## Na2PtC2 (space group P-3m1), neutral C vacancy, 30-atom cell
PBE0 results
calculated max. energy gap near EF: 1.643 eV
calculated HOMO-LUMO gap: 1.643 eV
net spin magnetic moment per cell: 2 Bohr magnetons
maximum spin magnetic moment on a single atom: 0.577 Bohr magnetons

## K2TaNbO6 (space group Fm-3m), Ca substituting for K, 1 in 8
r2SCAN results
calculated max. energy gap near EF: 2.384 eV
calculated HOMO-LUMO gap: 0.000 eV
measured: undoped KTa0.5Nb0.5O3 (alloy): band gap = 3.6 eV

## ordered Sn0.75Ge0.25O2 (space group P2, #3), Sb_Sn defect (site 2 of 3), sublattice concentration 1/6
LDA results
calculated max. energy gap near EF: 0.885 eV
calculated HOMO-LUMO gap: 0.000 eV

## defect chalcopyrite Al2CdSe4, Bi_Cd defect, sublattice concentration 1/5
PBEsol results
calculated max. energy gap near EF: 1.529 eV
calculated HOMO-LUMO gap: 0.093 eV
measured: undoped Al2CdSe4 (I-4): band gap = 3.08 eV (13 K, optical energy gap)

## cubic perovskite NiKF3, Vac_F× defect, 40 atoms per supercell
r²SCAN+rVV10 results
calculated max. energy gap near EF: 0.606 eV
calculated HOMO-LUMO gap: 0.205 eV
measured: undoped NiKF3 (cubic perovskite, Pm-3m): band gap = 6.2 eV (approximate value)

## GaAlS3 (space group P-1), neutral S-on-Al antisite, 30-atom cell
HSE06+D3(BJ) results
remark: doubtful
calculated max. energy gap near EF: 1.081 eV

## SnCoNb (space group I-4m2, #119), biaxially strained by -1.5% in the (001) plane
PBEsol results
calculated max. energy gap near EF: 0.993 eV
calculated HOMO-LUMO gap: 0.993 eV

## clausthalite (PbSe), Vac_Pb× defect, 32 atoms per supercell
PBE results
calculated max. energy gap near EF: 0.339 eV
calculated HOMO-LUMO gap: 0.000 eV
measured: undoped PbSe (Fm-3m): band gap = 0.27 eV (powder, diffuse reflectance)

## Ga2S2Te (space group I41md, #109), Sn_Ga defect, sublattice concentration 1/12
vdW-DF-C09 results
calculated max. energy gap near EF: 0.706 eV
calculated HOMO-LUMO gap: 0.000 eV

## ordered Cd0.5Hg0.5Se0.5Te0.5 (space group P3m1, #156), Vac_Se× defect, 36 atoms per supercell
HSE06 results
calculated max. energy gap near EF: 1.111 eV
calculated HOMO-LUMO gap: 1.111 eV

## ordered WSe0.25S1.75, freestanding sheet
HSE06@PBE results
calculated max. energy gap near EF: 2.515 eV
calculated HOMO-LUMO gap: 2.515 eV

## ordered Hf0.5Zr0.5S1.5Se0.5 (space group P3m1, #156), Te_S defect (site 1 of 3), sublattice concentration 1/12
PBE+D3(BJ) results
calculated max. energy gap near EF: 0.405 eV
calculated HOMO-LUMO gap: 0.405 eV

## diamond cubic Si
HSE06 results
calculated max. energy gap near EF: 1.174 eV
calculated HOMO-LUMO gap: 1.174 eV
measured: band gap = 1.1 eV (diamond cubic)

## ordered Ge0.5Sn0.5O2 (space group Cmmm, #65), vanadium dopant on a Ge site, sublattice concentration 1/4
r2SCAN results
calculated max. energy gap near EF: 1.235 eV
calculated HOMO-LUMO gap: 1.235 eV

## ordered CdSe0.5Te0.5 (space group P-4m2, #115), P_Se defect, sublattice concentration 1/8
PBE results
calculated max. energy gap near EF: 0.419 eV
calculated HOMO-LUMO gap: 0.000 eV

## B1 NaF, Li_Na defect, sublattice concentration 1/16
PBE results
calculated max. energy gap near EF: 6.326 eV
calculated HOMO-LUMO gap: 6.326 eV
measured: undoped NaF (Fm-3m): band gap = 11.5 eV

## Ta2ZrCaO8 (space group C2, #5)
HSE06@PBE results
calculated max. energy gap near EF: 5.511 eV
calculated HOMO-LUMO gap: 5.511 eV

## AuAgF4 (space group I4/mcm, #140)
PBE results
calculated max. energy gap near EF: 0.843 eV
calculated HOMO-LUMO gap: 0.568 eV

## CdZn3S2Se2 (space group Cm), under +2.4% of biaxial strain in the (11-20) plane (on the ordered crystal's own axes)
PBEsol results
calculated max. energy gap near EF: 0.926 eV
calculated HOMO-LUMO gap: 0.926 eV

## ordered In0.5Ga0.5S (space group P63mc, #186), biaxially strained by +1.5% in the (0001) plane
MS2 results
calculated max. energy gap near EF: 1.054 eV
calculated HOMO-LUMO gap: 1.054 eV

## ordered Hf0.5Zr0.5O2 (space group P-4m2, #115), Hf_Zr× defect, 24 atoms per supercell
HSE06@PBE results
calculated max. energy gap near EF: 6.364 eV
calculated HOMO-LUMO gap: 6.364 eV

## ordered BiSbSe1.5Te1.5, Vac_Se× defect (site 2 of 3) in a sheet, 20 atoms per supercell
PBEsol results
calculated max. energy gap near EF: 0.404 eV
calculated HOMO-LUMO gap: 0.404 eV

## ordered In0.375Ga0.25Al0.375N (space group Pm, #6), C_N defect (site 5 of 8), C doping level: 6.25%
HSE06 results
remark: doubtful
calculated max. energy gap near EF: 1.039 eV

## GaS (space group R-3m, #166)
LDA results
calculated max. energy gap near EF: 1.101 eV
calculated HOMO-LUMO gap: 1.101 eV
measured: GaS (3-layer polytype, R-3m): band gap = 2.55 eV (film, room-temperature photoluminescence)